Computed values

[DFT (PBE)] AuAlTi2O6 in Pmm2, pressure: 5 GPa (remark: doubtful): CBM effective mass = 1.44 m₀
[DFT (PBE)] rock-salt SrSe in Fm-3m (remark: without LO-TO splitting): highest optical phonon frequency at Γ = 128 1/cm; vs measured: zone-centre TO phonon 141 cm⁻¹
[DFT (PBE)] TaNb2CN2 in Immm: average DOS within approximately ±0.2 eV of the Fermi level = 0.438 states/eV per atom
[PET-MAD-S 1.6 (machine-learned potential)] MoP in P-6m2: average volume per atom = 14.4 Å³ per atom; vs measured: volume 14.35 Å³/atom (diffraction)
[LDA (VWN)] ZrS2 in I41/amd (remark: doubtful: it includes the strain energy of another functional's geometry): relative energy vs. the P21/c polymorph = 106.5 meV per atom
[r2SCAN+rVV10] SiC in P63/mmc, pressure: 8 GPa (remark: without LO-TO splitting): highest optical phonon frequency at Γ = 1069 1/cm; vs measured: SiC (3C (zinc blende), F-43m) at ambient pressure: highest zone-centre phonon 797.5 cm⁻¹ (292 K, FTIR reflectance)
[r2SCAN meta-GGA] ordered PbSe0.25Te0.75 in C2/m: average volume per atom = 33.4 Å³ per atom
[DFT (PBEsol)] Y2O3 in P21/m, +1.5% biaxial strain in the (010) plane: average volume per atom = 13.7 Å³ per atom; vs measured: unstrained Y2O3 (Ia-3): volume 14.81 Å³/atom (diffraction)
[GFN1-xTB (tight binding)] Si6CGe5 in P3m1, +1.6% biaxial (0001) strain at constant perpendicular cell length: average DOS within approximately ±0.4 eV of the Fermi level = 0.098 states/eV per atom, strain-induced change in total energy = 7.427 meV per atom, half-trace of the in-plane stress tensor (compression negative) = 3.399 GPa
[PET-OMat-S (machine-learned potential)] ScGaO3 in P63/mmc, +1.2% biaxial strain in the (11-20) plane: strain-induced change in total energy = 2.789 meV per atom, half-trace of the in-plane stress tensor (compression negative) = 3.301 GPa
[HSE06 hybrid DFT] Pb4SnSe5 in R-3m, cell parameters taken from Pb4SnS5 (remark: doubtful: the step to a band edge, which was taken from another method's bands, may not hold here): computed band gap = 0.00 eV
[DFT-LDA] CoNi in P63/mmc, cell parameters taken from CoCu: computed band gap = 0.00 eV
[optB86b-vdW] CuZn2ScSe4 in I-42m, under biaxial strain of -3% in the (001) plane: strain-induced change in total energy = 7.144 meV per atom, half-trace of the in-plane stress tensor (compression negative) = -1.641 GPa
[DFT (PBE)] Heusler FeCo2In, under biaxial strain of +1.5% in the (001) plane: net magnetization = 1.30 Bohr magnetons per atom
[PBE+D3(BJ)] In6Te3Se2S in Cm: cell length a = 7.212 Å, unit-cell parameter b = 12.49 Å, c-axis length = 8.783 Å, theoretical density = 5.504 g/cm³, mean nearest-neighbour distance = 2.717 Å, ∠(a, c) of the conventional cell = 105.8 degrees
[WC] BaFeO3 in Pm-3m, spin-unpolarized (remark: doubtful): average DOS within approximately ±0.4 eV of the Fermi level = 1.181 states/eV per atom